First-principles data

At the HSEsol level, HfSnO4 (P21/m) shows a calculated E_gap of 4.2 eV.
At the LDA level, ZrSi5C4Ge2 (R3) shows a calculated E_gap of 0.6 eV.
According to HSE06@PBE, As2O5 (arsenic pentoxide) (Fdd2) (+2.4% equibiaxial strain in (100), other strain components zero) has a calculated E_gap of 3.9 eV.
According to WC, baddeleyite-type titanium dioxide ((100) biaxial strain, ε = +1%) has a calculated E_gap of 2.2 eV. Measurements on unstrained TiO2 (phase not stated) find a band gap of 3.2 eV (pure).
According to HSE06@PBE, Al2GaAs3 (I-4m2) ((110) biaxial strain, ε = +3%) has a calculated E_gap of 1.7 eV.
At the HSE06 level, Mg4HfSnO8 (P2/m) shows a calculated E_gap of 5.2 eV.
According to GW (G0W0 from PBE), ordered GaSe0.5S0.5 (P3m1) has a calculated E_gap of 2.1 eV.
According to HSE06@PBE, ordered In0.75Al0.25N (C2/m) (+2% [001] uniaxial strain, lateral dimensions fixed) has a calculated E_gap of 1.4 eV.
According to HSE06@PBE, WSSe (Cm) (+3% [010] uniaxial strain, lateral dimensions fixed) has a calculated E_gap of 1.3 eV. Experimentally, WSSe (P3m1) has an optical gap of 1.84 eV (film, 1 layer, photoluminescence band centre).
At the PBE0 level, HfSiO4 (Cmmm) shows a calculated E_gap of 4.3 eV. In experiments on HfSiO4 (amorphous), the band gap is 6.0 eV.
According to r2SCAN, LaAlNb2O8 (Cm) has a calculated E_gap of 3.4 eV.
According to LDA, W2MoCrN4 (P-3m1) (-3% uniaxial strain along [0001]) (remark: doubtful) has a calculated E_gap of 0.0 eV.